{"compound": "Pd3CuZn2", "space_group": "P4/mmm", "method": "r2SCAN+rVV10", "volume per atom [A^3/atom]": 13.5}
{"compound": "Ge7Si3", "space_group": "R3m", "method": "GFN1-xTB (tight binding)", "θ_D from elastic constants [K]": 345.5}
{"compound": "C2FNO", "space_group": "P-1", "method": "HSE06+D3", "volume per atom [A^3/atom]": 15.8}
{"compound": "TaRh3", "space_group": "P6_3/mmc", "method": "SOGGA", "average DOS within approximately ±0.2 eV of the Fermi level [states/eV per atom]": 0.626}
{"compound": "KMgSb", "space_group": "P4/nmm", "method": "PET-OMat-S+D3(BJ) (machine-learned potential)", "formation enthalpy [eV per atom]": -0.59}
{"compound": "Co2AgAl", "space_group": "P3m1", "system": "+2% uniaxial strain along [1-100], other dimensions held", "method": "EAM (force field)", "energy relative to the unstrained structure [meV/atom]": 3.384, "longitudinal stress in uniaxial tension (+) or compression (−) [GPa]": 3.806}
{"compound": "LiVN2", "space_group": "I-42d", "method": "PBEsol", "formation enthalpy [eV per atom]": -0.89}
{"compound": "LaNi2P2", "space_group": "I4/mmm", "system": "external pressure of 6 GPa", "method": "vdW-DF2", "volume per atom [A^3/atom]": 16.2, "experimental value": "LaNi2P2 (I4/mmm) at ambient pressure: volume = 15.47 Å³/atom (diffraction)"}
{"compound": "MgPb2SnTe3S", "space_group": "Pm", "method": "r²SCAN", "remark": "doubtful: the cell and its end members may not have kept one structure", "alloy formation enthalpy from the P2/m parent compounds MgPb2SnTe4 and MgPb2SnS4 [meV/atom]": 9.888}
{"compound": "Ti6Ga2C", "space_group": "P-62m", "method": "r²SCAN", "electrical resistivity at 300 K [μΩ-cm]": 40.1}
{"compound": "Zr3TiZn2N2", "space_group": "Pm", "method": "r²SCAN", "average DOS within approximately ±0.4 eV of the Fermi level [states/eV per atom]": 0.433, "max. Γ phonon freq. (computed cell) [cm-1]": 554.4, "alloy formation enthalpy from the R-3m parent compounds Ti2ZnN and Zr2ZnN [meV/atom]": 11.72}
{"compound": "Ba4Ca4Ga3Sn", "space_group": "P1", "method": "PET-OMAD-S (machine-learned potential)", "volume per atom [A^3/atom]": 35.0}
{"compound": "Y4ZrTa3As4", "space_group": "C2/m", "method": "PET-OMat-S (machine-learned potential)", "bulk modulus [GPa]": 106}
{"compound": "HfO2", "space_group": "Pca21", "method": "HSE06", "calculated electronic band gap [eV]": 6.01, "experimental value": "HfO2 (phase not stated): band gap = 5.8 eV (approximate value)"}
{"compound": "NiIn", "space_group": "P6/mmm", "system": "same cell size and shape as CuIn", "method": "HSE06", "calculated electronic band gap [eV]": 0.00}
{"compound": "CdHg4Se2Te3", "space_group": "I-4m2", "method": "PET-MAD-S 1.6 (machine-learned potential)", "bulk modulus [GPa]": 41}
{"compound": "W2AlInO8", "space_group": "Cm", "method": "PBEsol", "formation enthalpy [eV per atom]": -2.21}
{"compound": "La3Tl2Ga", "space_group": "P-3m1", "method": "PBEsol", "ρ_calc [g cm⁻³]": 8.635, "mean nearest-neighbour distance [Å]": 3.304, "a-axis length [Å]": 5.450, "c-axis lattice parameter [Å]": 6.692, "average distance from the Tl site to its 14 nearest neighbors [Å]": 3.562}
{"compound": "Mn3Ni", "space_group": "Pm-3m", "method": "PBEsol", "remark": "doubtful", "ρ_calc [g cm⁻³]": 9.041, "mean nearest-neighbour distance [Å]": 2.439, "a-axis length [Å]": 3.450, "average distance from the Ni site to its 12 nearest neighbors [Å]": 2.439}
{"compound": "NaSnGaF6", "space_group": "P312", "method": "PBEsol", "remark": "without LO-TO splitting", "maximum zone-center phonon frequency (no LO-TO splitting) [cm-1]": 501}
{"compound": "RbTe", "space_group": "Pbam", "method": "r²SCAN", "max. Γ phonon freq. (computed cell) [cm-1]": 164.6}
{"compound": "Ca2HgNSb", "space_group": "P4/mmm", "method": "WC", "calculated electronic band gap [eV]": 0.00}
{"compound": "In2Ga3AsP4", "space_group": "Imm2", "method": "r²SCAN", "formation enthalpy [eV per atom]": -0.43}
{"compound": "Sc4As3S", "space_group": "Cmmm", "system": "+1% biaxial strain in the (001) plane", "method": "r²SCAN", "average DOS within approximately ±0.2 eV of the Fermi level [states/eV per atom]": 0.236, "energy relative to the unstrained structure [meV/atom]": 2.450, "⟨σ_∥⟩ (tension positive) [GPa]": 1.927}